First-principles data

Formula & Symmetry & Case & Method & Remark & Result & lab value \\
\hline
Cr3GaC2 & P63/mmc & chromium-site molybdenum (Mo_{Cr}) (6-fold site), on 1 of 24 sublattice sites & DFT (PBEsol) & - & cell length a 2.873 Å; unit-cell parameter c 17.04 Å; mean distance between the dopant and its 6 nearest neighbours 2.110 Å; relative change in volume per atom 1.137 % & - \\
CdSiN2 & Pna21 & (0 1 0) face, t_film = 16.7 Å & DFT (PBEsol) & - & ionization energy 5.74 eV & - \\
Nb2CoIrPb2 & P-4m2 & - & r2SCAN meta-GGA & - & bulk elastic modulus 162 GPa & - \\
HgAl2SeTe3 & P1 & neutral aluminum vacancy (V_{Al}) (site 1 of 2), 35 atoms/cell & HSE06 hybrid DFT & - & mean radial shift ⟨Δr⟩ of the defect's first neighbours (negative if inward) -0.475 Å; largest host-atom relaxation distance 0.893 Å & - \\
Pt5AuZn2 & Pbam & neutral Au vacancy, 32-atom cell & DFT (PBEsol) & - & mean density of states in a window of roughly ±0.4 eV centred on EF 0.763 states/eV per atom & - \\
SrCaMgAsSb & Cmc21 & (1 1 0) face, t_film = 8.7 Å & PET-OMAD-S (machine-learned potential) & - & γ_surf 0.84 J/m2 & - \\
Na2Fe2OSe2 & I4/mmm & (100) surface, 10.0 Å film & HSE06 hybrid DFT & - & mean density of states in a window of roughly ±0.2 eV centred on EF 0.060 states/eV per atom; spin polarisation in the vicinity of the Fermi level -93.40 %; highest spin moment of any atom 3.525 μB & - \\
In4GaAs2Sb3 & Imm2 & (1 0 0) face, t_film = 8.9 Å & SCAN+rVV10 & doubtful: it includes the strain energy of another functional's geometry & γ_surf 0.53 J/m2 & - \\
SrMg6Al2 & P4/mmm & - & DFT (PBEsol) & - & mean density of states in a window of roughly ±0.4 eV centred on EF 0.422 states/eV per atom & - \\
NbIr & Pnma & - & r2SCAN meta-GGA & - & cell volume per atom 16.2 Å3/atom & NbIr (P4/mmm): volume = 15.67 Å³/atom (diffraction) \\
MgAl2O4 spinel & - & magnesium-site cobalt (Co_{Mg}), on 1 of 8 sublattice sites & DFT (PBEsol) & - & net magnetic moment of the simulation cell (spin only) 3 μB; highest spin moment of any atom 2.399 μB & - \\
Rh3In & I4/mmm & Tl substituting for In, 1 in 8 & r2SCAN meta-GGA & - & cell length a 3.965 Å; unit-cell parameter c 7.695 Å; mean distance between the dopant and its 12 nearest neighbours 2.798 Å; relative change in volume per atom 0.396 % & - \\
Rb2ZrBr5Cl & I4mm & - & MS1 & doubtful & electron band mass 1.90 m₀ & - \\
La4Pt3Au & Pmm2 & - & r2SCAN meta-GGA & - & cell length a 4.004 Å; unit-cell edge length b 4.627 Å; unit-cell parameter c 11.18 Å & - \\
InAl2Ga2P3As2 & Cm & - & GFN1-xTB (tight binding) & - & cell volume per atom 22.7 Å3/atom & - \\
GaAlB2N4 & P3m1 & gallium-site lead (Pb_{Ga}) (site 2 of 2), Pb doping level: 25% & r2SCAN meta-GGA & doubtful & net magnetic moment of the simulation cell (spin only) 0.416 μB; highest spin moment of any atom 0.122 μB & - \\
FeB & Cmcm & (1 0 0) face, t_film = 5.7 Å & DFT (PBEsol) & - & mean density of states in a window of roughly ±0.2 eV centred on EF 0.838 states/eV per atom; spin polarisation in the vicinity of the Fermi level -47.51 %; highest spin moment of any atom 1.784 μB & - \\
U3As4 & I-43d & Pb substituting for As, 1 in 16 & rVV10 & - & mean density of states in a window of roughly ±0.4 eV centred on EF 1.752 states/eV per atom; spin polarisation in the vicinity of the Fermi level 73.79 %; net magnetic moment of the simulation cell (spin only) 23.5 μB; highest spin moment of any atom 1.784 μB & - \\
InAl3As3Sb & R3m & - & HSE06 hybrid DFT & - & cell length a 4.176 Å; unit-cell parameter c 40.98 Å; volumetric mass density 4.365 g/cc; mean nearest-neighbor separation 2.509 Å; smallest interatomic separation 2.445 Å & - \\
Pt3Cu4 & R3 & - & MACE-MPA-0 (machine-learned potential) & - & cell volume per atom 13.7 Å3/atom & - \\
AgInGeS4 & I-4 & sulfur-site phosphorus (P_{S}), on 1 of 20 sublattice sites & DFT-LDA & - & net magnetic moment of the simulation cell (spin only) 1 μB; highest spin moment of any atom 0.711 μB & - \\
V5Pd & C2/m & - & r2SCAN+D3(BJ) & doubtful: it includes the strain energy of another functional's geometry & formation energy from the elements -0.13 eV/atom & - \\
HfZrS3Se & C2/m & two-dimensional structure, 2-layer slab & r2SCAN+D3(BJ) & doubtful & electron band mass 0.41 m₀ & - \\
CdTe & Pnma & - & HSE06 hybrid DFT & - & cell volume per atom 36.4 Å3/atom & CdTe (F-43m): volume = 34.01 Å³/atom (diffraction) \\